Computed values

crystal	space group	system	method	remark	result	expt.
AuScO2	R-3m, #166	-	PET-OMAD-S (machine-learned potential)	-	K0 148 GPa	-
La2TiFeS6	Fm-3m	-	SevenNet-l3i5 (machine-learned potential)	-	frequency of the lowest Γ-point optical mode (negative values denote imaginary frequencies) -151.8 cm^-1	-
CuInSn2O6	Pmm2, #25	-	HSE03	-	magnetic moment 0.0 Bohr magnetons per atom	-
Mg2CdZn5O8	R3m, #160	-	SevenNet-0 (machine-learned potential)	-	Hill shear modulus 34.64 GPa; Hill-averaged Young's modulus 94.69 GPa; elastic stiffness constant C11 177.8 GPa; elastic stiffness constant C12 89.46 GPa; elastic stiffness constant C13 80.55 GPa; elastic stiffness constant C33 210.3 GPa	-
EuH2	Fm-3m	-	PBEsol	doubtful	mean density of states in a window of roughly ±0.2 eV centred on EF 0.981 states/eV per atom; spin polarization near EF 90.46 %	-
zinc-blende Sn0.5Ge0.5	-	-	PBE	doubtful	mean density of states in a window of roughly ±0.2 eV centred on EF 0.061 states/eV per atom	-
rock-salt NaF	Fm-3m	-	PBEsol	-	average volume per atom 12 A^3/atom	volume 12.44 Å³/atom (303 K, diffraction)
ordered GaP0.8As0.2	I-4, #82	-	WC	doubtful	conduction-band effective mass 0.31 mₑ	-
ordered Sb2S0.5Se2.5	-	2D slab	rVV10	-	electron affinity 4.9 eV	-
Hg2Zn2S3Se	P3m1, #156	-	GW (G0W0@PBE)	-	calculated energy gap 0.7 eV	-
WMoO6	P4mm	-	PBEsol	-	calculated energy gap 0.2 eV	-
ordered Zr0.5Ti0.5S2	P-4m2, #115	at 4 GPa	HSE06+D3(BJ)	-	calculated min. direct gap 1.138 eV	-
NaCoO2	Pmmn	-	PBEsol	-	crystal density 4.948 g/cm^3; average nearest-neighbor distance ⟨dNN⟩ 1.956 Å; cell parameter a 2.828 Å; lattice parameter b 4.313 Å; length of lattice vector c 6.268 Å; minimum Co–neighbor distance d_min 1.866 Å	-
CeS	Fm-3m	-	r2SCAN	-	average band velocity magnitude at EF 1.345 10⁵ m/s; Hill shear modulus 55.61 GPa; Hill-averaged Young's modulus 138.4 GPa; elastic stiffness constant C11 241.6 GPa; elastic stiffness constant C12 14.61 GPa; elastic stiffness constant C44 32.97 GPa	-
HfZr3Ti2N6	Cm, #8	(001)-plane biaxial strain: +1%	r2SCAN	-	average volume per atom 11 A^3/atom	-
V3Mn3Pb2	Pm, #6	-	PBE	doubtful	magnetic moment 0.5 Bohr magnetons per atom	-